Simulation summary

We ran r²SCAN on BiBaCs(001) (space group P4/nmm, tetragonal) and found that its ionization potential is 2.26 eV.

When Rh3Li2Si5 (space group Ibam, orthorhombic) is calculated with r²SCAN, the net moment is 0.00 μB per atom.

We ran r²SCAN on Be9Co2Si (space group P-4m2, tetragonal) and found that its net moment is 0.00 μB per atom.

When Pd2Mg2Sr (space group I4/mmm, tetragonal) is calculated with r²SCAN, the mean ε2 of the transitions between bands from 800 to 2500 nm is 27.8, the mean absorption of a small sphere in water from 700 to 1350 nm is 4.8 μm² per μm³ and the mean absorption of a small sphere in water from 400 to 700 nm is 28.6 μm² per μm³.

We ran r²SCAN on InAgS2 (space group P3m1, trigonal) and found that its volume is 21.7 Å³ per atom. Experiment gives InAgS2 (R-3m) a volume of 19.76 Å³/atom (diffraction).

We ran HSEsol, of the electrons alone, at long wavelengths on In4BaSe7 (space group Pc, monoclinic) and found that its refractive index is 2.451 and its birefringence is 0.052.

When V2PdSe6 (space group C2/m, monoclinic) is calculated with r2SCAN+rVV10, the energy of formation is -0.63 eV per atom.

When InNi3Y3Sb2 (space group Imm2, orthorhombic) is calculated with r²SCAN, the net moment is 0.00 μB per atom.

When HfSc3N4 (space group Cmmm, orthorhombic) is calculated with r²SCAN, the root-mean-square Fermi velocity is 8.78 10⁵ m/s, the plasma frequency along a is 5.22 eV, the plasma frequency along b is 5.02 eV and the plasma frequency along c is 5.21 eV.

We ran r2SCAN+rVV10 on SnBi3Sb6 (space group R3m) (wavelength: 633, thickness: 10) and found that its least plasma energy over polarisations is 2.63 eV, its ratio of the second-greatest to the greatest of the three principal plasma energies is 1, its reflectance at 633 nm is 71 %, its plasmonic quality −ε1/ε2 at 633 nm is 0.16, its lightness L* is 90 and its redness a* is -2.

We ran r²SCAN on Ru2ZrGe (space group Fm-3m) and found that its volume is 15.2 Å³ per atom.

We ran r²SCAN on Rh8La3Ca (space group R3m, rhombohedral) and found that its density is 9.60 g/cm³, its energy above competing phases is -2 meV/atom, its cohesive energy is 5.44 eV/atom and its states at Fermi level is 0.61 per eV per atom.

We ran Boltzmann equation in r2SCAN, with Si's mass set to 72.6 on Ge2SiO6 (space group P42/mnm, tetragonal) (temperature: 300, grain: 20, mass of: Si, mass: 72.6) and found that its mean lattice thermal conductivity at 300 K by the Boltzmann equation in r2SCAN, with one element's mass changed is 42.92 W/(m K), its lattice thermal conductivity in its best direction at 300 K by the Boltzmann equation in r2SCAN, with one element's mass changed is 54.35 W/(m K), its lattice thermal conductivity in its worst direction at 300 K by the Boltzmann equation in r2SCAN, with one element's mass changed is 37.20 W/(m K), its ratio of the best direction's lattice thermal conductivity to the worst's at 300 K by the Boltzmann equation in r2SCAN, with one element's mass changed is 1.46, its mean lattice thermal conductivity with one isotope of each element at 300 K by the Boltzmann equation in r2SCAN, with one element's mass changed is 44.99 W/(m K) and its mean width of the phonons, as a share of their frequency, at 300 K by the Boltzmann equation in r2SCAN, with one element's mass changed is 0.84 %.

We ran r2SCAN+rVV10 on Al2AgSbTe2 (space group I-4m2, tetragonal) and found that its bulk modulus is 52 GPa.

We ran r2SCAN+rVV10 on Sc2AgLiS4 (space group Imma, orthorhombic) and found that its density is 3.73 g/cm³, its energy above competing phases is 22 meV/atom and its cohesive energy is 4.91 eV/atom.

When Ag2CdSnTe4 (space group I-4) (temperature: 600, bands: hse06, carriers: electrons, doping: 19) is calculated with perturbation theory (r2SCAN), the electronic permittivity, as AMSET was given it is 11.3.

We ran HSE on BeSi2O5 (space group P2/c, monoclinic) and found that its calculated band gap is 7.62 eV.

When MoZn3O4 (space group P-4m2, tetragonal) is calculated with r2SCAN+U, the bulk modulus is 145 GPa.

When Th4Sm2LaN7 (space group P63/mmc, hexagonal) is calculated with r²SCAN (remark: 4f moments left out), the net moment is 0.00 μB per atom.

We ran r2SCAN+U on Ti2O2Te (space group C2, monoclinic) and found that its largest atomic moment is 0.81 μB, its magnetisation is 0.32 T, its size of the spin polarisation at Fermi level is 70 % and its lead of parallel spins over the best other order is 8 meV per magnetic atom.

When tetragonal VPbO3 is calculated with r2SCAN+U, the energy of formation is -2.06 eV per atom.

We ran HSE on Nd2CaTe4 (space group I-42d, tetragonal) (remark: 4f levels left out) and found that its calculated least direct gap is 1.73 eV.

We ran r2SCAN with independent particles and HSE06's gap, where absorption reaches 1 per μm on LaSb3Te7Se2 (space group C2221) (gap: HSE06, wavelength: 589, thickness: 50) (remark: by direct transitions alone, 0.11 eV above the indirect gap) and found that its photon energy at which absorption reaches 1 per μm is 1.29 eV.

When Co5Te8 (space group P-3m1, trigonal) is calculated with r²SCAN, the density is 7.77 g/cm³, the energy above competing phases is 19 meV/atom, the cohesive energy is 3.35 eV/atom and the states at Fermi level is 0.27 per eV per atom.

We ran r²SCAN on Fe2Co7Si3 (space group Immm) and found that its shear modulus is 117 GPa and its Young's modulus is 302 GPa.

We ran HSE on VNbTiO6 (space group Pc, monoclinic) and found that its calculated band gap is 2.28 eV.

We ran linear response in r2SCAN on TiMgScB6 (space group P6/mmm, hexagonal) and found that its electron-phonon coupling λ is 0.36.

When NiPbLi2O4 (space group P2/c, monoclinic) is calculated with r2SCAN+U, the volume is 10.4 Å³ per atom.

When VNb3B8 (space group P6/mmm, hexagonal) is calculated with r²SCAN, the bulk modulus is 295 GPa.

We ran the Boltzmann equation for a metal (on r2SCAN's electron-phonon coupling, with PBEsol's spin-orbit correction) on Ta3C2N (space group P63/mmc, hexagonal) (spin-orbit: if heavy) and found that its phonon-limited resistivity at 300 K is 49.49 μΩ cm, its phonon-limited resistivity at 300 K along the best direction in r2SCAN, with any correction for spin-orbit coupling is 40.32 μΩ cm, its ratio of the highest to the lowest resistivity by direction in r2SCAN, with any correction for spin-orbit coupling is 1.38, its mean free path of electrons at 300 K in r2SCAN, with any correction for spin-orbit coupling is 8.8 nm, its Drude lifetime of the electrons at 300 K in r2SCAN, with any correction for spin-orbit coupling is 19.0 fs and its resistivity at 300 K of a square wire 8 nm wide in r2SCAN, with any correction for spin-orbit coupling is 62.6 μΩ cm.

When Sn3O4 (space group P21/c) is calculated with r2SCAN+rVV10, the bulk modulus is 42 GPa.

We ran r2SCAN+rVV10 on Cs3AsTe3 (space group R3m, rhombohedral) and found that its bulk modulus is 14 GPa.